r²SCAN predicts that Ga3IrY2 (space group Cm) has a ΔH_f of -0.8 eV/atom.

r²SCAN gives InAu3Ag (space group P2_1/m) a Fermi-level DOS projected onto Ag 4d orbitals (per eV per Ag atom) of 0.049, a Fermi-level DOS projected onto Au 5d orbitals (per eV per Au atom) of 0.077, a Fermi-level DOS projected onto In 5s orbitals (per eV per In atom) of 0.14 and a Fermi-level DOS projected onto In 5p orbitals (per eV per In atom) of 0.35.

r2SCAN+U+rVV10 gives V2NaCl8 (space group C2/m) a net spin moment of 0.3 μ_B/atom.

r2SCAN+U predicts that UCsCl4 (space group C2/c) has a hole eff. mass (c direction) of 0.17 m_0, an effective mass of holes normal to the (100) plane of 14 m_0 and a b-axis hole effective mass of 26 m_0.

r2SCAN+rVV10 predicts that AsTeSe3 (space group P2_1/m) has an interband contribution to ε_2 at 3 eV of 21 and an interband contribution to ε_2 at 5 eV of 4.5.

r2SCAN+U predicts that ZrCr2Sr3O9 (space group C2) has a first-order pressure coefficient of the electronic gap of -0.6 meV/GPa, a theoretical volume deformation potential of the band gap a_V of 0.11 eV, a theoretical direct-gap volume deformation potential a_V of 0.06 eV, a d(log moment)/d(log volume) of 0.49 and an inverse volume compressibility of 175 GPa.

r²SCAN gives ZnAuPdBa (space group R3m) an interband contribution to ε_2 at 3 eV of 8.2 and an interband contribution to ε_2 at 5 eV of 4.5.

r²SCAN predicts that Cu2Zn(SO3)2·2H2O (space group P2_1/c) has a V_zz at the Cu nucleus of 2.70 ×10²¹ V/m², an EFG asymmetry (Cu) of 0.87, a size of the Cu NMR quadrupolar coupling C_Q of 14.4 MHz, a highest nuclear quadrupole resonance frequency of copper of 8.04 MHz, a V_zz at the Zn nucleus of -5.18 ×10²¹ V/m² and an EFG asymmetry (Zn) of 0.40.

r²SCAN predicts that IrNaK3O6 (space group R-3c) has an unsigned on-site spin magnetic moment (Ir, w/ SOC) of 0.27 μB.

r²SCAN gives Sn2HfF8 (space group C2/m) a r2SCAN-calculated gap in the absence of spin-orbit effects of 4.39 eV.

HSE predicts that TiGd4O4Se4 (space group C2/m) has a theoretical minimum direct band gap of 1.39 eV. Measurements on it find a band gap of 0.38 eV (polycrystal, transport gap).

r2SCAN+rVV10 predicts that Y2AtCl2 (space group C2/m) has a CBM effective mass of 1.60 m_0.